First-principles data

formula	theory	heat of formation [eV atom⁻¹]	lab value
argyrodite-type Ag7AsS6	r²SCAN+D3	-0.14	formation enthalpy = -201.9 kJ/mol (powder, 298 K, EMF with solid electrolyte)